Simulation summary

Within r²SCAN, orthorhombic AgCuF3 (Pnma, No. 62) (remark: doubtful: it relaxed to a cell whose proportions differ from the given one's by over 8%) is found to have a magnetic moment per atom of 0.2 Bohr magnetons per atom.
Within BEEF-vdW, Zr4C2PSe (P-6m2) is found to have a calculated energy band gap of 0.0 eV.
Within HSE, rhombohedral Cd3Zn2Se2Te3 (R3m, No. 160) is found to have a volume of 30 Å^3/atom.
The (100) surface plane of tetragonal Cs2AgAuCl2Br4 (I4/mmm, No. 139) (thickness t = 7.5 Å) was studied in GGA-PBEsol, where its ionization potential (IP) equals 6.3 eV.
BaAg2Te2 (Pnma) was studied in r²SCAN, where its lattice parameter a equals 11.02 Å, its cell parameter along the b axis equals 4.633 Å and its unit-cell edge length c equals 11.90 Å. Experimentally, it has a = 10.89, b = 4.608, c = 11.813 Å (on the paper's own axes).
monoclinic Mg3Hg2STe4 (Cm, No. 8) was studied in GGA-PBEsol, where its lattice parameter a equals 7.752 Å, its cell parameter along the b axis equals 4.494 Å, its unit-cell edge length c equals 18.38 Å, its density equals 5.323 g/cm3, its ⟨d_NN⟩ equals 2.695 Å and its mean Hg–neighbor distance (4 nearest neighbors) equals 2.747 Å.
Within HSE12s, the (100) surface plane of tetragonal disodium chromate (I-42m, No. 121) (thickness t = 8.3 Å) is found to have a calculated E_g (direct) of 4.533 eV.
The (001) surface of RuSe2 (Pa-3) (12.0 Å film) was studied in AM05, where its ionization potential (IP) equals 4.8 eV.
Within LDA, HfTi2PtAu2Al3 (Amm2) is found to have a DOS near E_F (about ±0.4 eV) of 0.573 states/eV per atom.
Within r2SCAN+D3(BJ), the (001) surface of Mg6Pt5Ag (P2/m) (20.5 Å film) is found to have a DOS near E_F (about ±0.2 eV) of 0.259 states/eV per atom.
tetragonal NbSn2 (I4/mcm, No. 140) was studied in LDA, where its DOS near E_F (about ±0.2 eV) equals 0.650 states/eV per atom.
Within PET-OMAD-S (machine-learned potential), Sn_Ga (10-fold site) in rhombohedral ScIr2Ga4 (R-3m, No. 166) (on 1 of 16 sublattice sites) is found to have a substitutional energy of 0.5 eV.
Within GGA-PBEsol, tetragonal Ta2W2VC5 (I4/mmm, No. 139) is found to have a bulk elastic modulus of 353 GPa.
Within r²SCAN, Pb substituting for In (next to 2 P and 2 Te) in AgIn3P2Te2 (P-4m2) (1 in 12) is found to have a substitutional energy of 1.3 eV.
rhombohedral Na2Li2PbSb2 (R-3m, No. 166) was studied in PBEsol+D3(BJ) (remark: doubtful: it includes the strain energy of another functional's geometry), where its ΔE_f equals -0.4 eV/atom.
Within HISS+SOC, a 2D sheet of rhombohedral Zr2TaSe6 (R-3, No. 148) (number of layers: 2) is found to have a calculated energy band gap of 0.0 eV.
Within r2SCAN+rVV10, the (010) surface of Ca3Zn4 (Immm) (4.4 Å film) is found to have a work function of 3.1 eV.
Ta3WMo2 (P4/mmm) was studied in EAM (force field), where its bulk elastic modulus equals 225 GPa.
Within GGA-PBEsol, the (100) surface plane of tetragonal YMnVSi2 (I-4m2, No. 119) (thickness t = 7.6 Å) (remark: doubtful) is found to have a work function of 4.2 eV.
Within GGA-PBEsol, the (100) surface of InGa4Al (C2/m) (10.2 Å film) is found to have a γ_surf of 0.6 J m-2.
Au8Al (C2/m) was studied in HSE, where its DOS near E_F (about ±0.2 eV) equals 0.239 states/eV per atom.
Y2RuNi3Ga4 (P-4m2) was studied in r²SCAN, where its DOS near E_F (about ±0.4 eV) equals 0.548 states/eV per atom.
Within GGA-PBEsol, orthorhombic TiNbO4 (Pmma, No. 51) is found to have a DOS near E_F (about ±0.4 eV) of 0.518 states/eV per atom, a spin polarization near the Fermi level of 22.99 % and a maximum spin magnetic moment on a single atom of 0.182 μ_B.
S_Se (site 1 of 2) in trigonal Nb2MoSe2Te4 (P3m1, No. 156) (on 1 of 8 sublattice sites) was studied in r2SCAN+rVV10, where its lattice parameter a equals 3.532 Å, its unit-cell edge length c equals 21.31 Å, its mean distance between the dopant and its 3 nearest neighbours equals 2.467 Å and its change in cell volume per atom equals -0.487 %.